First-principles data

Calculations on Sc6BiSe3 in P21/m with HSE12s yield a density of states within about 0.4 eV of the Fermi level of 0.536 states/eV per atom. Calculations on NiBiSe in P2_13, no. 198 with LDA yield a density of states within about 0.4 eV of the Fermi level of 0.511 states/eV per atom. With PET-MAD-S 1.6+D3(BJ) (machine-learned potential), we obtain for the (10-10) surface of CsK2At3 in P-3m1 (4.5 Å film) a surface energy of 0.23 J/m². When AgInSe2 (I-42d) is measured, the formation enthalpy is -241.8 kJ/mol. With SevenNet-0 (machine-learned potential), we obtain for chalcopyrite AgInSe2 in I-42d a formation energy of -0.43 eV per atom. Calculations on the (010) surface of honeycomb layered Na3SbCo2O6 (13.6 Å thick layer) with r2SCAN yield a net magnetic moment of 0.50 μB per atom. Calculations on Pb substituting for Al in KAg2AlF6 in R-3 (1 in 4) with r2SCAN+rVV10 yield a substitution energy of 7.53 eV. With PBEsol, we obtain for the (11-20) surface of BaCuTeO6 in P312, no. 149 (5.1 Å thick layer) a work function of 6.98 eV. Calculations on As substituting for Nb in Nb3Se4 in P63/m (1 in 12) with r2SCAN yield a density of states within about 0.4 eV of the Fermi level of 0.418 states/eV per atom. When YbAuIn2 (Cmcm) is measured, the volume is 23.16 Å³/atom (diffraction). With r2SCAN, we obtain for YbAuIn2 in Cmcm, no. 63 a volume of 23.2 Å³ per atom. With HSEsol+SOC, we obtain for the (110) surface of LaYRuCu in F-43m (4.9 Å film) a work function of 2.72 eV. With r2SCAN, we obtain for the (110) surface of Sc2Ag3Ga2 in Cmmm, no. 65 (12.0 Å thick layer) a mean distance to the nearest neighbour of 2.713 Å, a distance between the film's outermost nuclei of 10.78 Å and a shortest distance between two atoms of 2.500 Å. With MS1, we obtain for Ag2SeS3 in Cc, no. 9 a mean electron effective mass of 0.46 electron masses. With HSE12s, we obtain for a Nb_Ta^{0} center in Ta2Nb5 in C2/m, no. 12 (28 atoms per supercell) a density of states within about 0.4 eV of the Fermi level of 1.157 states/eV per atom. With PET-OMat-S (machine-learned potential), we obtain for the (100) surface of YNi2Al2 in I4/mmm (6.0 Å film) a surface energy of 1.43 J/m². With TM, we obtain for PdBiS in P2_13, no. 198 a density of states within about 0.4 eV of the Fermi level of 0.414 states/eV per atom. Calculations on CrFeIr6 in Pmma with PBEsol (remark: not the ground state) yield a net magnetic moment of 0.47 μB per atom.